1. Ir$_{4}$Mn$_{2}$LiSi$_{2}$ [I4/mmm]: r2SCAN meta-GGA atomic volume 14.9 Å^3/atom
2. InCu$_{3}$S$_{3}$ [R$\bar{3}$]: r2SCAN meta-GGA crystal density 5.47 g cm⁻³, E$_{hull}$ (compound itself excluded from the hull) 100 meV atom⁻¹, cohesive energy (E$_{coh}$) 3.64 eV atom⁻¹
3. CdAs2 [I4122], start: HSE06: GW (G₀W₀@HSE06) calculated VBM–CBM gap 0.98 eV [lab value: band gap 1.0 eV (298 K)]
4. Gd$_{2}$NaBS$_{5}$ [I4/mcm]: DFT (PBE) net magnetization 0.00 μB per atom
5. TaO$_{4}$B [Pmn2$_{1}$]: r2SCAN meta-GGA net magnetization 0.00 μB per atom
6. BaSe$_{3}$ [P$\bar{4}$2$_{1}$m]: DFT (PBE) atomic volume 29.2 Å^3/atom [lab value: volume 28.15 Å³/atom (diffraction)]
7. Mg$_{4}$Ni$_{3}$O$_{7}$H$_{2}$F$_{2}$ [P3m1]: r2SCAN+U calculated VBM–CBM gap 1.18 eV
8. BaAu6As2 [P4/mmm]: r2SCAN meta-GGA ΔE$_{f}$ -0.31 eV atom⁻¹
9. CsAsSO$_{6}$ [P2$_{1}$/m]: r2SCAN+rVV10 crystal density 4.06 g cm⁻³, E$_{hull}$ (compound itself excluded from the hull) -13 meV atom⁻¹, cohesive energy (E$_{coh}$) 4.31 eV atom⁻¹
10. CrSm$_{2}$O$_{6}$ [C2/c]: DFT (PBE) (remark: 4f levels left out) calculated minimum direct band gap 1.83 eV
11. VFe$_{2}$S$_{4}$ [Cc]: r2SCAN+rVV10 ΔE$_{f}$ -0.76 eV atom⁻¹
12. TlMnIO6 [P312]: r2SCAN meta-GGA compression modulus 63 GPa
13. CuLuBaSe$_{3}$ [Cmcm]: HSE06 hybrid DFT calculated minimum direct band gap 2.07 eV
14. GaSr$_{3}$Na$_{3}$P$_{4}$ [P6$_{3}$mc]: r2SCAN+rVV10 ΔE$_{f}$ -0.96 eV atom⁻¹
15. NaClO$_{4}$ [F$\bar{4}$3m]: PBE0 calculated minimum direct band gap 7.07 eV, crystal density 2.03 g cm⁻³, E$_{hull}$ (compound itself excluded from the hull) 221 meV atom⁻¹ [lab value: NaClO4 (Cmcm): density 2.52 g/cm³ (298 K)]
16. CuAuI2 [C2/m]: r2SCAN+rVV10 crystal density 7.36 g cm⁻³, E$_{hull}$ (compound itself excluded from the hull) 42 meV atom⁻¹, cohesive energy (E$_{coh}$) 2.81 eV atom⁻¹
17. half-Heusler SnPtTi [F$\bar{4}$3m]: HSE06 hybrid DFT calculated minimum direct band gap 2.17 eV
18. VSi$_{2}$O$_{2}$N$_{2}$ [P$\bar{3}$m1]: r2SCAN+rVV10 atomic volume 10.1 Å^3/atom
19. V$_{2}$O$_{5}$ [Pnma]: r2SCAN+rVV10 ΔE$_{f}$ -2.48 eV atom⁻¹ [lab value: V2O5 (Pmmn): formation enthalpy -373 kcal/mol (298 K)]
20. NaLiBi2O4 [C2]: HSE06 hybrid DFT calculated VBM–CBM gap 2.34 eV
21. Mn$_{2}$MgGe [Cmcm]: r2SCAN meta-GGA ΔE$_{f}$ -0.10 eV atom⁻¹
22. ZrNa$_{2}$F$_{6}$ [P$\bar{6}$2m]: r2SCAN meta-GGA shear modulus μ 32.6 GPa, Young's modulus of elasticity 85 GPa
23. ScKS$_{2}$ [R$\bar{3}$m], start: r²SCAN: G₀W₀@r2SCAN minimum direct G0W0 band gap (r2SCAN starting point) 4.42 eV, lowest direct bandgap relative to the fundamental bandgap (one-shot GW from r2SCAN) 0.91 eV
24. NaK$_{2}$Sb [F$\bar{4}$3m]: r2SCAN+rVV10 atomic volume 32.3 Å^3/atom